Computed values

## Cu3Au-type SnPt₃, lutetium atom occupying a tin lattice site (Lu_Sn), 1 of 8 replaced
rVV10 results
density of states within about 0.4 eV of the Fermi level: 0.379 states/eV per atom

## TaBiO₄ (No. 8), (010) surface, 5.9 Å thick film
HSE06 results
calculated smallest direct gap: 4.780 eV
experiment: bulk TaBiO4 (P-1): band gap 3.06 eV (powder, UV-vis diffuse reflectance)

## ScGeO, (100) film, about 7 Å thick (on the ordered crystal's own axes)
HISS results
density of states within about 0.2 eV of the Fermi level: 0.360 states/eV per atom

## CoZrGe (No. 129), (001) surface, 6.4 Å thick film
LDA results
net magnetic moment: 0.0 μB per atom